Computed values

ordered W₀.₅Mo₀.₅SSe (P-6m2, hexagonal), (0001)-plane biaxial strain: -1.5% by GW (G0W0@PBE) (remark: doubtful) -> calculated band gap 1.27 eV; vs lab value: W0.5Mo0.5SSe (alloy, P63/mmc): optical gap = 1.74 eV (nanostructure, UV-Vis absorbance)
Na₄SeSO₈ (F222, orthorhombic) by DFT-PBEsol -> volume 13.4 Å³/atom
ZrTaGe₂ (Pmm2, orthorhombic), -1.6% axial strain in the [010] direction by DFT-PBE -> density of states within about 0.2 eV of the Fermi level 0.522 states/eV per atom, energy relative to the unstrained cell 2.597 meV/atom, uniaxial stress, positive in tension -2.895 GPa
HfWO4 (Cmmm), -0.5% biaxial strain in the (001) plane by DFT-r2SCAN -> density of states within about 0.2 eV of the Fermi level 0.734 states/eV per atom, energy relative to the unstrained cell 0.611 meV/atom, mean in-plane stress, positive in tension -1.510 GPa
Zr3Ag4Ge2 (P-62m), -2% biaxial strain in the (0001) plane by DFT-PBE -> density of states within about 0.2 eV of the Fermi level 0.417 states/eV per atom, energy relative to the unstrained cell 3.141 meV/atom, mean in-plane stress, positive in tension -1.670 GPa
Au₄VO₄ (I-42m, tetragonal) by DFT-PBEsol -> density of states within about 0.2 eV of the Fermi level 0.363 states/eV per atom
ordered MoS₁.₇₅Se₀.₂₅ (Cm, monoclinic) by WC (remark: doubtful: it includes the strain energy of another functional's geometry) -> energy of formation -0.94 eV/atom
SnGe₆C (P3m1, trigonal) by rev-vdW-DF2 -> density of states within about 0.2 eV of the Fermi level 0.057 states/eV per atom
NbW₂MoS₈ (Pmm2, orthorhombic), +2% (010) biaxial strain, out-of-plane dimension fixed by r2SCAN+rVV10 -> density of states within about 0.4 eV of the Fermi level 0.209 states/eV per atom
NiFe (P2/m, monoclinic) by DFT-PBEsol -> volume 10.8 Å³/atom; vs lab value: NiFe (P4/mmm): volume = 11.49 Å³/atom (diffraction)
B4 magnesium monoxide by r2SCAN+D4 -> static permittivity 5.7; vs lab value: MgO (periclase, Fm-3m): static permittivity = 9.8
GaIn2N2As (P3m1) by MACE-MPA-0 (machine-learned potential) -> shear modulus (Hill average) 33.77 GPa, Young's modulus (Hill average) 89.73 GPa, elastic constant C11 148.0 GPa, elastic constant C12 63.97 GPa, elastic constant C13 55.31 GPa, elastic constant C33 140.7 GPa
In₃NAsSb (P3m1, trigonal), (0001)-plane biaxial strain: -0.8% by DFT-PBEsol -> lattice constant a 4.073 Å, lattice constant c 20.97 Å, density 6.119 g/cm³, mean distance to the nearest neighbour 2.443 Å, shortest distance from Sb to its first shell of neighbours 2.722 Å, longest distance from Sb to its first shell of neighbours 2.897 Å
AlB2-type magnesium diboride by DFT-r2SCAN -> bulk modulus 155 GPa; vs lab value: bulk modulus = 142.5 GPa (ceramic, resonant ultrasound spectroscopy)
Fe3AuAlB7 (Pm) by DFT-PBE -> net moment 0.00 μB/atom
beta-titanium(III) bromide, (0001)-plane biaxial strain: +1.2% by PBE+D3(BJ) -> volume 28.0 Å³/atom; vs lab value: unstrained TiBr3 (R-3): volume = 28.21 Å³/atom (diffraction)